Mg3Mn2HgTe6 (P3m1) by r2SCAN+rVV10 (remark: not the ground state) -> V/N 33.0 Å3/atom
MoZr3Nb2N6 (P-6m2) by SCAN+rVV10 -> DOS within ~0.4 eV of E_F 0.421 states/eV per atom
LuBiO4 (C2/c) by HSE06 -> calculated band gap E_g 2.27 eV
tetragonal InAl2P2As (I-4m2, no. 119), -3.6% uniaxial strain along [110] by r²SCAN -> frequency of the lowest Γ-point optical mode (negative values denote imaginary frequencies) 81.52 cm-1, average lattice thermal conductivity at 300 K 31.17 W/m-K, κ_lat ⊥ c at 300 K 36.03 W/m-K, mean phonon thermal conductivity κ_ph at 300 K, excluding phonon-isotope scattering 31.26 W/m-K
3R-molybdenum(IV) selenide, -2% uniaxial strain along [11-20] by LDA -> V/N 19.4 Å3/atom
tetragonal vanadium(II) oxide (P4/nmm, no. 129) by LDA -> V/N 8.4 Å3/atom [observed: VO (Fm-3m): volume 8.74 Å³/atom (diffraction)]
MgPtPd2 (P4/mmm), -2% biaxial strain in the (001) plane by optPBE-vdW -> V/N 15.5 Å3/atom
orthorhombic BaAu2P4 (Fddd, no. 70), +2% biaxial strain in the (010) plane, other dimensions held by PBEsol (remark: without LO-TO splitting) -> highest Γ-point phonon frequency 437 cm-1